DFT results

perovskite potassium magnesium hydride (+1.5% biaxial strain in the (001) plane) was studied in SevenNet-l3i5 (machine-learned potential) (remark: without LO-TO splitting), where its highest zone-center phonon frequency equals 970 cm⁻¹.

Li2HfMoO6 (space group R3, rhombohedral) was studied in PET-OMAD-S (machine-learned potential) (remark: without LO-TO splitting), where its highest zone-center phonon frequency equals 857 cm⁻¹.

Within LDA+U+SOC, half-Heusler titanium cobalt antimonide (at 6 GPa) (remark: without LO-TO splitting) is found to have a highest zone-center phonon frequency of 284 cm⁻¹. In experiments on TiCoSb (half-Heusler, F-43m) at ambient pressure, the highest zone-centre phonon is 264 cm⁻¹ (300 K, Raman spectroscopy).

Within PBE+D3(BJ), BiSbS2I2 (space group Pmn2_1, orthorhombic) (+1.5% uniaxial strain along [100]) (remark: without LO-TO splitting) is found to have a highest zone-center phonon frequency of 310 cm⁻¹.

Within PET-OMat-S (machine-learned potential), θ-CuGa2 (space group P4/mmm, tetragonal) (+1.5% biaxial strain in the (001) plane) (remark: without LO-TO splitting) is found to have a highest zone-center phonon frequency of 223 cm⁻¹.

Within PBE, chalcopyrite copper gallium ditelluride (+1.6% biaxial strain in the (001) plane) (remark: without LO-TO splitting) is found to have a highest zone-center phonon frequency of 191 cm⁻¹.

Within r2SCAN, SbSe3 (space group P4/mmm, tetragonal) (+1.8% shear strain between [001] and [100]) (remark: without LO-TO splitting) is found to have a highest zone-center phonon frequency of 116 cm⁻¹.

Sn3Ge (space group P-4m2) was studied in PET-OMAD-S (machine-learned potential) (remark: without LO-TO splitting), where its highest zone-center phonon frequency equals 210 cm⁻¹.